Crystal	Space group	System	Theory	Result	lab value
HgKF	P4/nmm	-	DFT (r2SCAN)	lowest q = 0 optical phonon frequency ν_opt (minus sign if imaginary) 18.36 cm^-1	-
Al3ScMg2O8	Cm	-	DFT (r2SCAN)	total (electronic + ionic) dielectric constant 18	-
RhNaCs2I4Br2	C2/m	-	DFT (r2SCAN)	calculated smallest valence-to-conduction band gap at the same k-point 1.704 eV	-
Zn3MgS3Se	Amm2	-1% biaxial strain in the (001) plane	DFT (PBEsol)	volume per atom 21 Å³ per atom	-
Cs2CaO2	P-3m1	-	hybrid DFT (HSE06)	calculated E_g 2.4 eV	-
Nb2HfSi6	C222	-	MS1	volume per atom 15 Å³ per atom	-
CuTaHf2	P4/mmm	-	optPBE-vdW	DOS within ~0.2 eV of E_F 1.023 states/eV per atom; ⟨v_F⟩ 3.221 10⁵ m/s	-
anatase titanium(IV) oxide	-	-0.8% uniaxial strain along [001]	DD-RSH-CAM	calculated E_g 4.6 eV	unstrained TiO2 (anatase, I41/amd): band gap 3.2 eV